Calculated properties

orthorhombic MgLu2O4 (Cmce, #64) by DFT (r2SCAN) → calculated smallest direct gap 4.524 eV
Pb4Zn2Se5Te (P-3m1), on the lattice of Pb4Cd2Se5Te by hybrid DFT (HSE06) → calculated smallest direct gap 0.764 eV
wurtzite AlAs (P63mc), at 2 GPa by hybrid DFT (HSE06) → calculated smallest direct gap 2.634 eV; vs lab value: AlAs (zincblende, F-43m) at ambient pressure: smallest direct gap 3.02 eV (300 K, earlier measurement quoted from literature)
chalcopyrite AgGaSe2, +1.6% uniaxial strain along [110] by optB86b-vdW → calculated smallest direct gap 0.215 eV; vs lab value: unstrained AgGaSe2 (I-42d): band gap 1.8 eV (powder, optical band gap)
trigonal MgZn7S6Se2 (P3m1, #156) by hybrid DFT (HSE06) → calculated smallest direct gap 2.739 eV, hole mass (harmonic mean over directions) 0.457 m_e
solid hydrogen peroxide (HO) (P41212, #92), at 8 GPa by DD-RSH-CAM → calculated smallest direct gap 10.90 eV
tetragonal K5AuI4 (I4/mmm, #139) by r2SCAN+D3(BJ) → calculated smallest direct gap 3.450 eV
rhombohedral Zn3In2O6 (R3m, #160), +3% biaxial strain in the (0001) plane by hybrid DFT (HSE06) → calculated smallest direct gap 2.212 eV, energy relative to the unstrained cell 19.88 meV/atom, mean in-plane stress, positive in tension 7.814 GPa; vs lab value: unstrained Zn3In2O6 (lamellar, wurtzite-type ZnO slabs interspersed with InO3 lamella, R-3m): band gap 2.6 eV